crystal	space group	case	theory	remark	result	experimental value
LaAgPt2Zn2	Cccm	-	r²SCAN	-	formation energy -0.68 eV/atom	-
HfAg intermetallic	No. 11	-	HSE	-	transverse speed of sound in a polycrystal 1.244 km/s; elastic Debye temperature 154.8 K	-
hafnium tin sulfide (Hf2Sn3S10)	No. 164	sheared by +1.8% between the [11-20] and [0001] axes	r²SCAN+D3(BJ)	-	theoretical band gap 1.41 eV	-
BaSrPt2Ni2	Imm2	-	r²SCAN	-	density 10.71 g/cm³; mean distance to the nearest neighbour 2.834 Å; mean distance from Sr to its 16 nearest neighbours 3.223 Å; mean distance from Ba to its 16 nearest neighbours 3.224 Å	-
scandium gallium aluminum nitride (ScGaAlN3)	No. 107	-1.6% strain applied along the [001] axis	GGA-PBEsol	-	theoretical band gap 0.71 eV	-
Sr2Pd2Ag intermetallic	No. 12	-	AM05	-	density of states within about 0.4 eV of the Fermi level 0.369 states/eV per atom	-
vacancy-ordered double perovskite Cs2TeBr6	Fm-3m	-	PET-MAD-S 1.6+D3(BJ) (machine-learned potential)	-	volume 36.0 Å³/atom	volume = 35.71 Å³/atom (diffraction)
LuNi2Si2	I4/mmm	-	r²SCAN	-	density of states within about 0.2 eV of the Fermi level 0.574 states/eV per atom	-
In3P2As	No. 115	-	PET-OMat-S (machine-learned potential)	-	shear modulus (Hill average) 29.33 GPa; Young's modulus (Hill average) 74.54 GPa; elastic constant C11 100.0 GPa; elastic constant C12 21.71 GPa; elastic constant C13 41.22 GPa; elastic constant C33 79.48 GPa	-
ScAgZnAl intermetallic	No. 216	-	DFT-LDA	-	formation energy -0.39 eV/atom	-
Cs4TlI4Cl	I4	+0.8% uniaxial strain along [100]	vdW-DF3-opt2	-	theoretical smallest direct gap 3.634 eV	-
Ag4C2S5O	No. 1	-	GGA-PBEsol	-	theoretical band gap 0.44 eV	-
yttrium hafnium phosphide (Y2HfP3)	No. 139	-	MACE-MPA-0 (machine-learned potential)	-	lowest optical phonon at the zone centre (negative if imaginary) 77.20 cm⁻¹	-
WNi4Al3 intermetallic	No. 139	-	GGA-PBEsol	-	formation energy -0.41 eV/atom	-
GaYCO	No. 166	-3% strain applied along the [1-100] axis	GGA-PBEsol	without LO-TO splitting	highest zone-center phonon 650 cm-1	-
tantalum tungsten nitride (TaW2N3)	No. 8	-	GGA-PBEsol	-	bulk modulus 390 GPa	-
zirconium molybdate	No. 31	+1% strain applied along the [010] axis	PET-OMAD-S (machine-learned potential)	-	energy relative to the unstrained cell 0.244 meV/atom; uniaxial stress, positive in tension 0.412 GPa	-
LiCaRuGa3	R3m	+0.75% biaxial strain in the (0001) plane	r²SCAN+SOC	-	volume 17.7 Å³/atom	-
tungsten gallium silicide (W2GaSi3)	No. 99	-	GGA-PBEsol	-	lowest optical phonon at the zone centre (negative if imaginary) 138.1 cm⁻¹; resistivity from phonons at 300 K (in the basal plane) 15.94 μΩ cm; resistivity from phonons at 300 K (along c) 52.40 μΩ cm; electron-phonon coupling constant λ 0.232; electrons' mean free path at 300 K 9.173 nm	-
vanadium tetraphosphide	No. 15	biaxially strained by -2.4% in the (100) plane	GGA-PBEsol	-	volume 14.8 Å³/atom	-
chalcopyrite zinc tin arsenide	No. 122	-1.6% strain applied along the [001] axis	HSE	-	theoretical smallest direct gap 0.626 eV; energy relative to the unstrained cell 1.271 meV/atom; uniaxial stress, positive in tension -0.998 GPa	unstrained ZnSnAs2 (I-42d): band gap = 0.59 eV (single crystal)
CdK2SiSe4	No. 121	-	GGA-PBEsol	-	elastic constant C33 74.99 GPa; elastic constant C44 8.73 GPa; Poisson's ratio (Hill average) 0.282; longitudinal speed of sound in a polycrystal 3.115 km/s; transverse speed of sound in a polycrystal 1.715 km/s; elastic Debye temperature 191.2 K	-
Rb2CdF2Br2	I4/mmm	-	BEEF-vdW	doubtful	hole mass (harmonic mean over directions) 2.885 m_e	-
MgCd3Se3Te	No. 156	-	GGA-PBEsol	-	bulk modulus 47 GPa	-
InGeGaSe3	Fmm2	-	PET-MAD-S 1.6 (machine-learned potential)	-	highest zone-centre vibration of the computed cell 175.9 cm⁻¹	-
Rb2NaLiBr4	P4mm	-	r²SCAN	doubtful: the cell and its end members may not have kept one structure	energy of mixing from RbLiBr2 and RbNaBr2 in the P4/nmm structure 4.143 meV/atom	-
CdHgZn3S5	Imm2	-	AM05	doubtful: it includes the strain energy of another functional's geometry	formation energy -0.58 eV/atom	-
CuBiSeO	No. 129	P = 12 GPa	GGA-PBEsol	-	change in volume -10.14 %	-
indium germanate	No. 14	-	r²SCAN+D3(BJ)	-	formation energy -1.86 eV/atom	-
ZnZr2Ti	P4/mmm	-	WC	-	density of states within about 0.2 eV of the Fermi level 1.132 states/eV per atom; mean Fermi velocity 2.633 10⁵ m/s	-
gallium phosphate	No. 82	-	HSE	-	volume 15.4 Å³/atom	GaPO4 (P3121): volume = 12.60 Å³/atom (173 K, diffraction)
barium nickel oxide (Ba3NiO4)	No. 167	+2.4% strain applied along the [11-20] axis	HSE	-	volume 18.6 Å³/atom	-